Calculations on C15 HfZn2 (Fd-3m) with r2SCAN yield a phonon-limited resistivity at 300 K of 55.3 μΩ cm.
With PBEsol, we obtain for NiAs-type AuSn (pressure: 4 GPa) a phonon-limited resistivity at 300 K of 10.4 μΩ cm. In experiments on AuSn (P63/mmc) at ambient pressure, the resistivity is 11.1 μΩ cm (298 K).
With r2SCAN, we obtain for CsCl-type RuGa a phonon-limited resistivity at 300 K of 10.6 μΩ cm.
With r2SCAN, we obtain for Ti2AlN (P63/mmc) a phonon-limited resistivity at 300 K of 18.2 μΩ cm. Experiment gives Ti2AlN (P63/mmc) a resistivity of 34.3 μΩ cm (211 MAX phase, 300 K, sample b, residual resistivity ratio 2.8).
Calculations on CsCl-type LuAu (biaxially strained by -1.5% in the (001) plane) with r2SCAN yield a phonon-limited resistivity at 300 K of 17.6 μΩ cm.
Calculations on YB6 (Pm-3m) (at 2.5 GPa) with r2SCAN (remark: doubtful) yield a phonon-limited resistivity at 300 K of 50.2 μΩ cm. When YB6 (Pm-3m) at ambient pressure is measured, the resistivity is 40.5 μΩ cm (polycrystal, 295 K).
With r2SCAN, we obtain for Ta (Im-3m) a phonon-limited resistivity at 300 K of 14.3 μΩ cm. In experiments on Ta (Im-3m), the resistivity is 13.5 μΩ cm (bulk).
With PBEsol, we obtain for hafnium diboride (HfB2) (#191) (using the TiB2 cell parameters) a phonon-limited resistivity at 300 K of 3.1 μΩ cm. In experiments on unstrained HfB2 (hexagonal, P6/mmm), the resistivity is 8.8 μΩ cm (298 K).
Calculations on ordered MoSb0.5P0.5 (#187) (using the Mo2AsP cell parameters) with PBEsol yield a phonon-limited resistivity at 300 K of 13.5 μΩ cm.
With PBEsol, we obtain for AlB2-type scandium diboride (pressure: 3 GPa) a phonon-limited resistivity at 300 K of 7.5 μΩ cm. In the lab, ScB2 (P6/mmm) at ambient pressure shows a resistivity of 55 μΩ cm.
Calculations on A15 Nb3Sb (-3.6% axial strain along [001] at fixed cross-section) with PBEsol yield a phonon-limited resistivity at 300 K of 52.4 μΩ cm. In experiments on unstrained Nb3Sb (Pm-3n), the resistivity is 70 μΩ cm (single crystal, 295 K, spot-welded leads).
Calculations on NbMoCN (#156) with PBEsol yield a phonon-limited resistivity at 300 K of 19.8 μΩ cm.